Calculated properties

r2SCAN run on Li2ZnSiSe4 in I-4, No. 82 finished: ΔEf = -0.99 eV per atom
PET-MAD-S 1.6 (machine-learned potential) run on Cu3Sn in P63/mmc, No. 194 finished: atomic volume = 14.1 A^3/atom [measured: Cu3Sn (Cmcm): volume = 14.27 Å³/atom (293 K, diffraction)]
HISS run on AgCu2AsS4 in I-42m, No. 121 finished: atomic volume = 19.6 A^3/atom
r2SCAN run on BaCd2O3 in P-3m1, No. 164 (remark: without LO-TO splitting) finished: highest-frequency Γ mode without LO–TO splitting = 449 cm^-1
HSE06 run on Pb4GeSn3 in Cmm2 finished: ΔEf = 0.18 eV per atom
HSE06 run on chalcopyrite BeCN2 in I-42d finished: atomic volume = 6.0 A^3/atom
N12 run on CaAuMnSi2 in I-4m2 finished: ΔEf = -0.42 eV per atom
r2SCAN run on rock-salt PbSe in Fm-3m, No. 225, -3.6% uniaxial strain along [111], other dimensions held (remark: without LO-TO splitting) finished: highest-frequency Γ mode without LO–TO splitting = 60 cm^-1 [measured: unstrained PbSe (NaCl type, Fm-3m): zone-centre TO phonon = 44 cm⁻¹ (77 K)]
r2SCAN run on Sr5SeS3Te in Cm, No. 8 (remark: without LO-TO splitting) finished: highest-frequency Γ mode without LO–TO splitting = 228 cm^-1
HSE06 run on NbRh2Pd in P4/mmm, No. 123 finished: Debye temperature from elastic wave velocities = 453.7 K
r2SCAN run on corundum-type In2O3 in R-3c, No. 167, +0.75% biaxial strain in the (11-20) plane finished: energy difference ΔE with respect to the unstrained lattice = 1.118 meV per atom, average in-plane stress (σxx + σyy)/2 (tensile > 0) = 1.853 GPa
r2SCAN run on thortveitite (Sc2Si2O7) in C2/m (remark: without LO-TO splitting) finished: highest-frequency Γ mode without LO–TO splitting = 1164 cm^-1
r2SCAN run on Ag5Pd in P-62m, No. 189 finished: minimum optical phonon frequency ω_min at the Γ point (imaginary modes negative) = 69.52 cm^-1
PET-OMAD-S (machine-learned potential) run on CdAlSbSe in R3m finished: minimum optical phonon frequency ω_min at the Γ point (imaginary modes negative) = 40.40 cm^-1
r2SCAN run on MgZn2S3 in Imm2, on the lattice of MgZn2Se3 finished: mean NN distance = 2.462 Å, average nearest-neighbor distance at the 4-coordinate S site = 2.495 Å
LDA run on PbSi5C4Ge2 in P3m1 (remark: doubtful: it includes the strain energy of another functional's geometry) finished: ΔEf = 0.44 eV per atom
r2SCAN run on Ba2NF in R-3m, +2.4% biaxial strain in the (0001) plane, other dimensions held (remark: without LO-TO splitting) finished: highest-frequency Γ mode without LO–TO splitting = 367 cm^-1
LDA run on AgCNS in Pnnm, No. 58, +1.5% biaxial strain in the (001) plane, other dimensions held finished: theoretical minimum direct energy gap = 2.022 eV
MACE-MPA-0+D3(BJ) (machine-learned potential) run on Na2YSbTe4 in P2/m, No. 10 finished: ΔEf = -0.91 eV per atom
r2SCAN run on SrMgZn2Ge2 in P-3m1, -1.6% biaxial strain in the (0001) plane finished: minimum optical phonon frequency ω_min at the Γ point (imaginary modes negative) = 54.83 cm^-1
MS-B86bl run on ZrCoNiZn in F-43m finished: ΔEf = -0.31 eV per atom
rVV10 run on PbZnSSe in P63mc, No. 186 finished: ΔEf = -0.58 eV per atom
r2SCAN run on BeZnGeTe4 in I-4 finished: atomic volume = 28.7 A^3/atom
HSE06 run on CaSn2Se3 in Immm, No. 71, +1.5% shear strain between [001] and [010] (remark: doubtful: the cell may not be fully relaxed; without LO-TO splitting) finished: highest-frequency Γ mode without LO–TO splitting = 184 cm^-1
rVV10 run on Bi4SeTe5 in R-3m, No. 166, +0.8% uniaxial strain along [1-100] finished: energy difference ΔE with respect to the unstrained lattice = 0.319 meV per atom, uniaxial normal stress (compression negative) = 0.370 GPa
TM run on InAl2SbAs2 in P3m1, No. 156 finished: electron effective mass m* = 0.09 m0
MS2 run on Mg2ZnSTe2 in Imm2, No. 44 finished: mh* (harmonic average over directions) = 0.444 m0
PET-OMAD-S (machine-learned potential) run on Ge7S5Se2 in R-3m, No. 166 finished: second-order elastic constant C44 = 59.86 GPa, Poisson's ratio from the Hill-averaged bulk and shear moduli = 0.276, longitudinal wave velocity of the polycrystalline aggregate = 4.858 km s⁻¹, speed of sound (shear waves, polycrystal) = 2.701 km s⁻¹, Debye temperature from elastic wave velocities = 331.5 K
HSE06 run on Pb3Si11 in I-4m2, No. 119 finished: near-Fermi-level density of states (DOS, window half-width ≈ 0.4 eV) = 0.057 states/eV per atom
BEEF-vdW run on Ag2CdSnS2Se2 in Fmm2, No. 42 finished: atomic volume = 27.8 A^3/atom
AM05 run on ZrCo2P2 in P-3m1, No. 164 finished: ΔEf = -1.03 eV per atom
r2SCAN run on Sn4S7O in P1, No. 1 finished: electron effective mass m* = 0.40 m0